DFT results

Formula & Symmetry & Case & Theory & Remark & Result & experiment \\
\hline
cubic Laves phase ScIr$_2$ & - & - & r2SCAN & - & V/N 16.6 Å³ per atom & volume 16.53 Å³/atom (diffraction) \\
Bi$_7$CuSb$_{24}$Se$_{48}$ & #8 & - & r2SCAN+rVV10 & the magnetic order is undecided & highest magnetic moment on any atom 0.12 μB; volume magnetization μ$_{0M}$ 0.00 T; magnitude of the spin polarization at the Fermi level 3 %; energy by which FM order is favored over the best competing order 2 meV per magnetic atom & - \\
Zr2CdIn3 & Cmmm & (131) surface & r2SCAN & on (131), next to Zr & r2SCAN activation energy for dissociation of adsorbed NH$_3$ 0.97 eV; E$_{TS}$(NH$_3$ dissociation, r²SCAN) -0.105 eV & - \\
intermetallic CuAu$_4$ & #166 & - & r2SCAN & - & shear modulus μ 22 GPa; Young modulus 62 GPa & - \\
TbMgGa & P-62m & (0001) surface & r2SCAN+rVV10 & - & surface energy σ 1.56 J/m2 & - \\
α'-Sr$_2$SiO$_4$ & - & - & HSE06 & - & calculated minimum direct band gap 6.34 eV & - \\
hafnium zirconium nitride Hf$_4$ZrN$_5$ & #87 & - & PBEsol & - & shear modulus μ 165 GPa; Young modulus 413 GPa & - \\
dysprosium nickel silicide Dy$_3$Ni$_4$Si$_4$ & #71 & (121) slab & RPBE & - & E$_{ad}$ of N using RPBE -0.94 eV & - \\
calcium lanthanum oxide Ca$_3$La$_4$O$_9$ & #9 & - & r2SCAN & - & V/N 14.9 Å³ per atom & - \\
lanthanum rhodium silicide LaRh$_5$Si$_2$ & #71 & - & r2SCAN & - & E$_f$ -0.84 eV/atom & - \\
manganese tantalum oxide Mn$_4$Ta$_2$O$_9$ & #165 & (10-12) slab, on: anion & r2SCAN+U & - & adsorption energy of atomic hydrogen on a surface anion 1.15 eV & - \\
tantalum nickel phosphide Ta$_2$NiP & #11 & - & r2SCAN & - & magnetic moment per atom 0.00 μ_B/atom & - \\
silver zinc indium oxide AgZn$_2$InO$_4$ & #121 & (102) slab & r2SCAN & - & surface energy σ 0.97 J/m2 & - \\
(001)-oriented anti-Ruddlesden–Popper Ca$_4$As$_2$O surface & #139 & - & the study of adsorption in HSE06+D4 (starting from r2SCAN+rVV10's structures) & - & ΔE$_{ads}$ of H (HSE06-D4) 1.30 eV & - \\
Mn12Ge5 & R32 & - & r2SCAN & the magnetic order is undecided & highest magnetic moment on any atom 3.72 μB; volume magnetization μ$_{0M}$ 0.65 T; magnitude of the spin polarization at the Fermi level 19 %; energy by which FM order is favored over the best competing order -80 meV per magnetic atom & - \\
(10-10)-oriented Rb$_2$Ca$_2$Si$_2$O$_7$ surface & #162 & - & r2SCAN+rVV10 & - & E$_{vac}$ − E$_{VBM}$ (semilocal DFT) 3.86 eV; electron affinity (semilocal DFT) -1.97 eV & - \\
yttrium tantalum nitride YTa$_3$N$_6$ & #11 & - & r2SCAN+rVV10, harmonic & - & lowest zone-center optical phonon frequency from r2SCAN (imaginary modes shown as negative) 29 cm-1; highest optical phonon frequency at the Gamma point calculated with r2SCAN without LO/TO splitting 814 cm-1; lowest cell-doubling phonon frequency (r2SCAN, negative if imaginary) 17 cm-1; largest imaginary phonon frequency (r2SCAN, given as negative, 0 if none) 0 cm-1; max. phonon freq. (r2SCAN) 816 cm-1; r²SCAN mean phonon frequency 386 cm-1 & - \\
bismuth vanadium oxide Bi$_{24}$V$_2$O$_{41}$ & #16 & - & r2SCAN & - & magnetic moment per atom 0.00 μ_B/atom & - \\
copper iron oxide CuFeO$_3$ & #148 & - & HSE06 & - & highest magnetic moment on any atom 3.90 μB; volume magnetization μ$_{0M}$ 0.72 T; energy by which FM order is favored over the best competing order 40 meV per magnetic atom & - \\
lithium tantalum niobium oxide Li$_4$TaNb$_3$O$_{12}$ & #146 & ruthenium-for-niobium substitution & r2SCAN, against HSE06's band edges & - & donor ionization energy 3.37 eV; acceptor ionisation energy (E$_A$ − E$_V$) 3.09 eV; trap depth of the deepest defect level, relative to the nearest band edge 1.94 eV; defect luminescence band maximum 2.33 eV; classical capture barrier 1.78 eV & - \\
Y$_{16}$Mo$_{15}$O$_{48}$Te & #2 & - & r2SCAN+U & - & ρ$_{calc}$ 6.23 g/cm^3; energy above the convex hull of competing phases 61 meV/atom & - \\
HfWO5 & C2/c & - & HSE06 & - & E$_f$ -2.68 eV/atom & - \\
strontium zinc tantalum oxide Sr$_3$ZnTa$_2$O$_9$ & #164 & - & HSE06 & - & E$_f$ -2.91 eV/atom & - \\
Ir4Ge5 & P-4c2 & (102) surface & r2SCAN+rVV10 & may be polar & surface energy σ 1.97 J/m2 & - \\